Calculations on B19 TiPd with LAK yield a V/N of 16.3 Å³ per atom. Experiment gives TiPd (Pm-3m) a volume of 16.08 Å³/atom (diffraction).
With rVV10, we obtain for alpha-bismuth tantalate a V/N of 14.3 Å³ per atom. In experiments on it, the volume is 13.72 Å³/atom (diffraction).
Calculations on BeBr2 (Ibam) with r2SCAN+D4 yield a V/N of 27.0 Å³ per atom. In the lab, it shows a volume of 26.77 Å³/atom (diffraction).
With vdW-DF2, we obtain for monoclinic In2 Na2 S6 Si1 (Cc) a V/N of 26.7 Å³ per atom. In the lab, it shows a volume of 24.43 Å³/atom (293 K, diffraction).